Computed values

Crystal  Space group  System  Method  Result  expt.
zinc-blende ZnS  F-43m  -1.5% biaxial strain in the (001) plane  hybrid DFT (HSE06)  theoretical minimum direct band gap 3.505 eV  unstrained ZnS (sphalerite, F-43m): band gap 3.6 eV
6H-SiC  P63mc  -  Tersoff (force field)  mean atomic volume 10.1 Å³/atom  volume 10.36 Å³/atom (6-layer polytype, diffraction)
zinc blende ZnSe  No. 216  under 1 GPa  GW (G₀W₀@PBE)  theoretical band gap Eg 2.46 eV  ZnSe (F-43m) at ambient pressure: band gap 2.7 eV (bulk)
rock salt TiC  No. 225  (001) biaxial strain, ε∥ = +1.6%, ε⊥ = 0  PET-OMat-S (machine-learned potential)  strain-induced change in total energy 9.058 meV per atom; average in-plane stress (tensile positive) 8.508 GPa  -